formula & symmetry & case & functional & remark & computed E_gap [eV] & measured \\
\hline
barium silver arsenide BaAg₂As₄ & Fddd, no. 70 & with the lattice vectors of BaAg₂P₄ & GGA-PBEsol & - & 0.00 & - \\
palladium nickel silicide PdNi₃Si₄ & Amm2, no. 38 & (100) biaxial strain, ε = -1% & HSE12s & - & 0.00 & - \\
indium aluminum antimonide In₂Al₅Sb₇ & R3m, no. 160 & - & GW (G₀W₀@r2SCAN) & - & 1.30 & - \\
intermetallic Ba₈Ni₃Pt & R3̄m, no. 166 & - & HSE06 & - & 0.00 & - \\
zinc-blende MgSe & F4̄3m, no. 216 & +1.6% equibiaxial strain in (001), other strain components zero & DD-r2SCANH & - & 4.28 & unstrained MgSe (zinc blende, F-43m): band gap 4.05 eV (300 K) \\
aluminum gallium titanium oxide AlGa₃TiO₈ & Cm, no. 8 & pressurized to 15 GPa & HSE06 & - & 4.53 & - \\
Ag₃Co₃Se₅S & Cm, no. 8 & - & B3PW91 & - & 0.94 & - \\
hafnium gold chloride HfAuCl₆ & P1̄, no. 2 & - & HSE06+D3(BJ) & - & 0.00 & - \\
L12 TaRh3 & Pm-3m & +2.4% uniaxial strain along [001], other dimensions held & HSE06 & - & 0.00 & - \\
ordered Sn₀.₈₇₅Ge₀.₁₂₅ & I4̄2m, no. 121 & - & AM05 & - & 0.00 & - \\
niobium tungsten oxide Nb₃WO₈ & Pm3̄m, no. 221 & +0.8% axial strain in the [111] direction & LDA & - & 0.00 & - \\
intermetallic Ta₅Co & P4/mmm, no. 123 & - & GGA-PBEsol & - & 0.00 & - \\
intermetallic CoSn₂ & Fm3̄m, no. 225 & +1% equibiaxial strain in (001), other strain components zero & optB88-vdW & - & 0.00 & - \\
YAs₂P & Pm, no. 6 & - & GGA-PBEsol & - & 0.00 & - \\
intermetallic La₃Rh₂In₃ & P6̄2m, no. 189 & with the lattice vectors of Sc₃Rh₂In₃ & r²SCAN & - & 0.00 & - \\
FeRhNi & I4mm & - & LDA & - & 0.00 & - \\
BaCdTiSe4 & P4/nbm & on the lattice of BaZnTiSe4 & AK13 & - & 1.98 & - \\
KTaAs2 & I-42d & +0.8% biaxial strain in the (001) plane & GGA-PBEsol & - & 0.65 & - \\
hafnium niobium selenide Hf₂NbSe₆ & R3̄, no. 148 & - & vdW-DF-cx & - & 0.00 & - \\
intermetallic LiTaIrAl & F4̄3m, no. 216 & - & LDA & - & 0.32 & - \\
Ga₂Se₂Te & I4₁md, no. 109 & - & r2SCAN+SOC & - & 1.95 & - \\
TiPd7 & Fm-3m & +1.5% biaxial strain in the (001) plane & HISS & - & 0.00 & - \\
SrSnP2O8 & C2/m & - & r²SCAN & - & 4.61 & SrSnP2O8 (phase not stated): optical gap 3.76 eV (UV absorption edge, UV-Vis absorption) \\
Li3H3I2ClBr3 & Cm & +1% biaxial strain in the (001) plane & HSE06 & - & 5.16 & - \\
MgHg₂SSe₂ & Cmc2₁, no. 36 & - & LDA & - & 0.22 & - \\
Al₇N₂P₄As & R3m, no. 160 & with the lattice vectors of Ga₇N₂P₄As & HSE06 & - & 0.45 & - \\
ordered Mg₀.₄Zn₀.₆Te & I4̄m2, no. 119 & - & HSE06 & - & 2.47 & - \\
CdSe & P42/mnm & - & DD-r2SCANH & - & 2.11 & CdSe (P63mc): band gap 1.7 eV (300 K) \\
2H-GaS & - & uniaxially strained by -2.25% along [0001], zero transverse strain & HSE06+D3(BJ) & - & 2.24 & unstrained GaS (beta polytype, hexagonal, P63/mmc): band gap 2.59 eV (77 K) \\
B20 FeSi & - & (001) biaxial strain, ε = +3% & HSE12 & doubtful: the k-points may have missed a band edge, or a crossing of bands & 1.89 & unstrained FeSi (B20 (ε), P213): band gap 0.05 eV \\
SnHgS2 & P-3m1 & - & HSE06 & - & 0.51 & - \\
Pt3Au & P4/mmm & - & HSE06 & - & 0.00 & - \\